Simulation summary

Crystal, Symmetry, Case, Theory, Remark, Highest Γ-point phonon frequency [cm⁻¹], measured
Sc2AlN3 (scandium aluminum nitride), Immm, -, DFT-PBEsol, without LO-TO splitting, 624, -
ZnS (zinc sulfide), P3m1, -1% biaxial strain parallel to (10-10), DFT-r2SCAN, without LO-TO splitting, 347, "unstrained ZnS (F-43m): highest zone-centre phonon = 278 cm⁻¹ (at 16 K, by Raman scattering)"
intermetallic Sc3Cu2Zn, P4/mmm, +0.5% strain applied along the [110] axis, DFT-r2SCAN, without LO-TO splitting, 240, -
Al2GeS, I-42d, -, DFT (LDA), without LO-TO splitting, 396, -